AlSb (F-43m), -3% uniaxial strain along [111], other dimensions held
functional: HSE
computed E_gap: 1.5 eV
experiment: unstrained AlSb (F-43m): band gap 1.63 eV (300 K)

ordered YIn1.5Ga1.5P4 (P3m1, #156)
functional: HSE
computed E_gap: 1.3 eV

Zr2NiP (Amm2)
functional: HSE
computed E_gap: 0.0 eV

LuSbO4 (Cmmm)
functional: vdW-DF-cx
computed E_gap: 1.1 eV

CuAgIn2Se2Te2 (P1, #1)
functional: HSE
computed E_gap: 0.8 eV

Ru7Pd (Im-3m, #229)
functional: HSE
computed E_gap: 0.0 eV

CaMgAgEu (F-43m, #216)
functional: SOGGA
remark: not the ground state
computed E_gap: 0.0 eV

MgZn5S3Se3 (P3m1, #156)
functional: evGW0@PBEsol
computed E_gap: 3.0 eV

chalcopyrite zinc germanium diphosphide, -0.5% biaxial strain parallel to (110)
functional: rSCAN
computed E_gap: 1.4 eV
experiment: unstrained ZnGeP2 (I-42d): band gap 2.0 eV (single crystal, absorption edge and electroreflectance)

SnZnSe2 (P63mc, #186)
functional: TASK
computed E_gap: 1.0 eV

ordered Mg0.6Zn0.4S (R3m, #160), using the Cd3Zn2S5 cell parameters
functional: HSE12
computed E_gap: 3.7 eV

ordered Mg0.25Zn0.25Cd0.5Te (Cm, #8)
functional: PBEsol+D3(BJ)
computed E_gap: 1.2 eV

C (carbon) (R-3m, #166), +1.2% shear deformation between [1-100] and [0001]
functional: LDA
computed E_gap: 0.0 eV
experiment: unstrained C (diamond, Fd-3m): band gap 5.3 eV (0 K)

Ga2AlSb3 (P63mc, #186)
functional: HSE
computed E_gap: 0.9 eV

In5AlN6 (P-4m2, #115)
functional: TASK
computed E_gap: 0.8 eV

AgPd (P4/mmm, #123), periodic 3/3 multilayer
functional: HSE
computed E_gap: 0.0 eV

GeSiC (P3m1), -3% uniaxial strain along [0001]
functional: HSE
computed E_gap: 0.0 eV

ordered Ge0.5Sn0.5S (Amm2, #38)
functional: r2SCAN+rVV10
computed E_gap: 0.5 eV

LaVO4 (lanthanum orthovanadate) (I41/a, #88)
functional: HSE
computed E_gap: 4.8 eV
experiment: LaVO4 (P21/c): optical gap 3.4 eV (roughly, from a Tauc plot that assumes an indirect gap, at room temperature, by diffuse reflectance, on a polycrystal)

MgLa2GeO6 (R-3, #148)
functional: evGW0@r2SCAN
computed E_gap: 7.8 eV

ordered CuGa0.5Al0.5O2 (P-3m1, #164), at p = 4 GPa
functional: HSE
computed E_gap: 3.0 eV
experiment: CuGa0.5Al0.5O2 (alloy, R-3m) at ambient pressure: band gap 2.84 eV (optical absorption)

Cs2Pb2I2Cl3Br (Amm2), +3.6% shear strain between [100] and [001]
functional: r²SCAN
computed E_gap: 2.1 eV

ordered Hg0.4Mg0.6S0.8Se0.2 (R3m, #160)
functional: TPSSh
computed E_gap: 1.0 eV

TiAuGa (F-43m, #216), using the HfAuGa cell parameters
functional: PBEsol+DMFT
computed E_gap: 0.5 eV